Calculations on Fe2Mn (P-3m1) (+1.5% biaxial strain in (10-10), no Poisson relaxation) with GGA-PBEsol yield a magnetic moment of 1.76 μB per atom.

With GGA-PBEsol, we obtain for NiCo2Fe2 (R3m) (lattice parameters set to Fe2Co2Pt values) a magnetic moment of 1.86 μB per atom.

Calculations on MnMgF4 (Cmmm) (ε = +3% along [010], all other strain components zero) with HSE yield a magnetic moment of 0.83 μB per atom.

Calculations on Cu3Co4 (P3m1) with GGA-PBE yield a magnetic moment of 0.90 μB per atom.

Calculations on CrZrCN (R3m) (-0.5% biaxial strain in the (0001) plane) with r2SCAN+rVV10 (remark: not the ground state) yield a magnetic moment of 0.68 μB per atom.

As measured, Mn2LaSi2 (I4/mmm) has a saturation moment per atom of 0.616 μB (ThCr2Si2 type, powder, 4.2 K, at 20 kOe, Faraday method). With GGA-PBE, we obtain for Mn2LaSi2 (I4/mmm) a magnetic moment of 0.72 μB per atom.

Calculations on CrSi (chromium monosilicide) (P63/mmc) with AM05 yield a magnetic moment of 0.83 μB per atom.

With GGA-PBE, we obtain for LaFeGa2O6 (I-42m) a magnetic moment of 0.50 μB per atom.

With DFT-LDA, we obtain for Mn2MgSe4 (Fd-3m) (ferromagnetic (001) planes stacked antiferromagnetically) a magnetic moment of 0.00 μB per atom.

Experiment gives Ni0.5Pt0.5 (alloy, Fm-3m) a saturation moment per atom of 0.22 μB (average moment per atom). With GGA-PBE, we obtain for NiPt (R-3m) a magnetic moment of 0.52 μB per atom.

Calculations on Mo2TiVO8 (Pmmm) with GGA-PBE yield a magnetic moment of 0.27 μB per atom.

Calculations on CoRu (Pm-3m) with SCAN yield a magnetic moment of 1.24 μB per atom.

With GGA-PBE, we obtain for NaCl-type thulium arsenide a magnetic moment of 0.80 μB per atom.

Calculations on H2MnFeO4 (Pmc21) (under 4 GPa) with WC yield a magnetic moment of 0.12 μB per atom.

Calculations on NiCu (R-3m) (on the lattice of IrCu) with GGA-PBEsol yield a magnetic moment of 0.15 μB per atom.

Calculations on L10 GaMn with PW91 yield a magnetic moment of 1.23 μB per atom.

Calculations on SnVS4 (Cmmm) with AM05 yield a magnetic moment of 0.17 μB per atom.

Calculations on Al2FeCrGe2 (P-4m2) with GGA-PBEsol yield a magnetic moment of 0.47 μB per atom.

Calculations on H2CoO2 (P-3m1) (-1.6% equibiaxial strain in (0001)) with optB88-vdW yield a magnetic moment of 0.60 μB per atom.

Calculations on NiCoF6 (P42nm) with r²SCAN yield a magnetic moment of 0.38 μB per atom.

In experiments on AlMn3C (Pm-3m), the saturation moment per atom is 0.726 μB (powder, 77 K, Faraday balance). Calculations on AlMn3C (Pm-3m) with DFT-LDA yield a magnetic moment of 0.80 μB per atom.

Calculations on VMnO3 (R-3) with HSEsol yield a magnetic moment of 0.80 μB per atom.

Calculations on Co7GeSi (P3m1) (under 6 GPa) with GGA-PBE yield a magnetic moment of 0.95 μB per atom.

Experiment gives GaMn3 (D022, I4/mmm) a saturation moment per atom of 0.26 μB. With PW91, we obtain for GaMn3 (Pm-3n) (remark: not the ground state; doubtful) a magnetic moment of 0.24 μB per atom.